Simulation summary

Task: estimate the GGA-PBEsol result for Na2WO4 (sodium tungstate) [Fd-3m, no. 227].
Answer: formation energy -2.17 eV per atom
In the lab, Na2WO4 (Fd-3m) shows a formation enthalpy of -370.2 kcal/mol, or -2.293 eV/atom (298 K).

Q: What does revPBE give for hausmannite (manganese(II,III) oxide) (remark: without LO-TO splitting)?
A: The highest zone-center phonon frequency is 575 cm⁻¹.
When it is measured, the highest zone-centre phonon is 660 cm⁻¹ (tetragonal spinel, single crystal, 300 K, Raman scattering).

Q: What does r2SCAN+D3 give for tiemannite (mercury selenide)?
A: The bulk modulus is 53 GPa.
In experiments on it, the bulk modulus is 50 GPa (zincblende).

Task: estimate the optB86b-vdW result for B33 ZrPt.
Answer: volume 19.0 Å³ per atom
As measured, ZrPt (Pm-3m) has a volume of 18.13 Å³/atom (diffraction).

Task: estimate the r2SCAN0 result for orthorhombic beryllium silicon nitride.
Answer: lattice constant a 4.948 Å, lattice constant b 5.715 Å and lattice constant c 4.647 Å
In experiments on BeSiN2 (Pna21), a = 2.869, c = 4.668 Å (mean value; basic cell, superstructure ignored, on the paper's own axes).

Task: estimate the B3LYP result for CaTiSiO5 (calcium titanium silicate) [C2/c, no. 15].
Answer: lattice constant a 6.665 Å, lattice constant b 8.736 Å, lattice constant c 7.104 Å and cell angle β 114.26 degrees

Q: What does RPBE give for Ru2MnGe [Fm-3m, no. 225]?
A: The lattice constant a is 6.040 Å.
Experimentally, it has a = 5.985 Å (powder).

Q: What does LDA give for brannerite-type magnesium metavanadate?
A: The lattice constant a is 9.139 Å, the lattice constant b is 3.450 Å, the lattice constant c is 6.548 Å and the cell angle β is 114.11 degrees.
In experiments on it, a = 9.296, b = 3.5, c = 6.741 Å (monoclinic brannerite-type, powder XRD, on the paper's own axes).

Task: estimate the LAK result for farringtonite (magnesium phosphate).
Answer: calculated least direct gap 5.78 eV

Q: What does revPBE+D3 give for CrB (chromium monoboride) [Cmcm, no. 63]?
A: The formation energy is -0.61 eV per atom.
When it is measured, the formation enthalpy is -75.3 kJ/mol (298.15 K).

Q: What does r²SCAN give for In4Se3 (tetraindium triselenide) [Pnnm, no. 58]?
A: The lattice constant a is 12.478 Å, the lattice constant b is 15.613 Å and the lattice constant c is 4.106 Å.
In the lab, it shows a = 15.297, b = 12.308, c = 4.081 Å (orthorhombic layered, X-ray diffraction, on the paper's own axes).

Task: estimate the AM05 result for antifluorite Mg2Sn [Fm-3m].
Answer: formation energy -0.17 eV per atom
As measured, Mg2Sn (Fm-3m) has a formation enthalpy of -76.57 kJ/mol.